{"formula": "Ta-Mo-Co compound Ta2Mo4Co7", "sg": "R3m, no. 160", "xc": "MACE-MPA-0 (machine-learned potential)", "bulk modulus B [GPa]": 220}
{"formula": "α-GeTe", "case": "(0001) plane strained biaxially by +1.6%", "xc": "GLLB-SC", "calculated E_gap [eV]": 0.81, "experiment": "unstrained GeTe (R3m): optical gap = 0.5 eV"}
{"formula": "Pb-Al compound PbAl2", "sg": "Immm, no. 71", "xc": "PBE", "cell volume per atom [Å³ per atom]": 22.9}
{"formula": "Ti2PbCaO5Se", "sg": "Amm2, no. 38", "xc": "r2SCAN", "directionally averaged hole effective mass (harmonic mean) [m_e]": 0.620}
{"formula": "TaVS5 (tantalum vanadium sulfide)", "sg": "I4mm, no. 107", "case": "at 8 gigapascals", "xc": "PBE", "cell volume per atom [Å³ per atom]": 23.1}
{"formula": "MoSnTe4 (molybdenum tin telluride)", "sg": "P2/m, no. 10", "xc": "LDA", "DOS within ~0.2 eV of EF [states/eV per atom]": 0.661}
{"formula": "VNb2WC4 (vanadium niobium tungsten carbide)", "sg": "Pmm2, no. 25", "xc": "PBEsol", "cell volume per atom [Å³ per atom]": 10.5}
{"formula": "Sr2HfTiO6", "sg": "Amm2", "case": "-0.75% biaxial strain in the (001) plane", "xc": "r2SCAN", "effective mass of electrons [m_e]": 1.89}
{"formula": "In3GaO6", "sg": "R3", "case": "+2.4% biaxial strain in the (0001) plane", "xc": "HSEsol", "calculated lowest direct bandgap [eV]": 2.454}
{"formula": "Fe-Mn-Pt-Ni compound Fe2MnPtNi4", "sg": "Pmm2, no. 25", "xc": "PBEsol", "remark": "not the ground state", "net spin moment [μB/atom]": 1.45}
{"formula": "wurtzite AlN", "sg": "P63mc", "case": "-1.5% biaxial strain in the (0001) plane", "xc": "PET-OMAD-S+D3(BJ) (machine-learned potential)", "energy relative to the unstrained structure [meV per atom]": 7.077, "mean biaxial stress (tension positive) [GPa]": -7.512}
{"formula": "LaBiAl2O6 (lanthanum bismuth aluminum oxide)", "sg": "R32, no. 155", "xc": "r2SCAN+D3(BJ)-ATM", "cell volume per atom [Å³ per atom]": 10.8}
{"formula": "In2Ga2AlSb5 (indium gallium aluminum antimonide)", "sg": "Imm2, no. 44", "case": "(001) plane strained biaxially by -3%", "xc": "PBE", "remark": "doubtful", "energy relative to the unstrained structure [meV per atom]": 13.22}
{"formula": "Os2GaP (osmium gallium phosphide)", "sg": "P21, no. 4", "case": "using the Fe2GaP cell parameters", "xc": "PBE", "avg. NN distance rNN [Å]": 2.290, "avg. 1NN shell distance (Os site) [Å]": 2.329}
{"formula": "SnGeSTe", "sg": "R3m, no. 160", "xc": "LAK", "remark": "doubtful: it includes the strain energy of another functional's geometry", "enthalpy of formation [eV per atom]": -0.12}
{"formula": "MgO", "sg": "Fm-3m", "xc": "PBE", "a-axis lattice constant [Å]": 4.254, "ρ [g/cm³]": 3.479, "avg. NN distance rNN [Å]": 2.127, "experiment": "a = 4.2 Å (rock salt, powder XRD), density = 3.58 g/cm³ (periclase, 298 K)"}
{"formula": "As2Se3", "sg": "P21/c, no. 14", "xc": "HSE06@PBE", "calculated lowest direct bandgap [eV]": 1.836, "experiment": "As2Se3 (phase not stated): smallest direct gap = 2.2 eV (single crystal, optical absorption and photoconduction)"}
{"formula": "Cs2Se (cesium selenide)", "sg": "P63/mmc, no. 194", "case": "at 0.5 gigapascals", "xc": "GLLB-SC", "calculated lowest direct bandgap [eV]": 4.777}
{"formula": "VI2 (vanadium iodide)", "sg": "P-3m1, no. 164", "xc": "rSCAN", "calculated E_gap [eV]": 1.88}
{"formula": "CdBr2", "case": "sheet", "xc": "HSE06@PBE", "calculated E_gap [eV]": 4.30}
{"formula": "Mo2SSe3", "case": "2D sheet, in-plane uniaxial ε = +2%, ⊥ shortest lattice translation", "xc": "PBE", "remark": "doubtful", "IP [eV]": 5.38}
{"formula": "SnSiC2", "sg": "P63mc, no. 186", "case": "(0001) plane strained biaxially by -0.8%", "xc": "PET-OMAD-S+D3(BJ) (machine-learned potential)", "lowest zone-centre optic mode frequency (negative when imaginary) [cm^-1]": 75.58}
{"formula": "HfZr3O8 (hafnium zirconium oxide)", "sg": "I-42m, no. 121", "case": "(110) plane strained biaxially by -1.6%", "xc": "PET-OMAD-S (machine-learned potential)", "cell volume per atom [Å³ per atom]": 10.8}
{"formula": "Mg2CdZnSe4", "sg": "Pm", "case": "-1% uniaxial strain along [100]", "xc": "r2SCAN+D3(BJ)", "cell volume per atom [Å³ per atom]": 25.5}
{"formula": "Pd3Ni5Si8 (palladium nickel silicide)", "sg": "Cm, no. 8", "case": "uniaxially strained by +3% along [001]", "xc": "PBEsol", "DOS within ~0.4 eV of EF [states/eV per atom]": 0.326}
{"formula": "K2MgH4 (potassium magnesium hydride)", "sg": "I4/mmm, no. 139", "case": "(001) plane strained biaxially by +3.6%", "xc": "AM05", "cell volume per atom [Å³ per atom]": 16.6, "experiment": "unstrained K2MgH4 (I4/mmm): volume = 15.82 Å³/atom (diffraction)"}
{"formula": "SnPtS4", "sg": "P-3m1", "case": "+2% biaxial strain in the (0001) plane, other dimensions held", "xc": "LDA", "calculated lowest direct bandgap [eV]": 1.113}
{"formula": "K3Cl2Br", "sg": "P-3m1", "case": "+2% biaxial strain in the (0001) plane", "xc": "PBE+D3(BJ)", "cell volume per atom [Å³ per atom]": 28.6}
{"formula": "CdO (cadmium oxide)", "sg": "Fm-3m, no. 225", "xc": "PBE+D3(BJ)", "ρ [g/cm³]": 8.077, "avg. NN distance rNN [Å]": 2.363, "a-axis lattice constant [Å]": 4.727, "average Cd-site bond length (2 nearest neighbors) [Å]": 2.363, "experiment": "density = 8.3 g/cm³, a = 4.69 Å (sodium chloride structure, 298 K)"}
{"formula": "Ti-Al-Ru compound Ti4Al3Ru", "sg": "Im-3m, no. 229", "xc": "PBEsol", "lowest zone-centre optic mode frequency (negative when imaginary) [cm^-1]": -51.68}
{"formula": "orthorhombic PtSi", "sg": "Pnma", "case": "+1.6% uniaxial strain along [001]", "xc": "PBE", "a-axis lattice constant [Å]": 5.638, "b-axis length [Å]": 3.600, "lattice parameter c [Å]": 6.089, "ρ [g/cm³]": 11.99, "avg. NN distance rNN [Å]": 2.440, "shortest center-to-vertex distance in the Si coordination polyhedron [Å]": 2.440, "experiment": "PtSi (oP8, Pnma): a = 5.93 Å (on the paper's own axes); unstrained PtSi (orthorhombic, Pnma): density = 12.4 g/cm³ (298 K)"}
{"formula": "ZnSiO3", "sg": "Ibam", "case": "started as C2/c", "xc": "PBEsol", "calculated lowest direct bandgap [eV]": 3.595}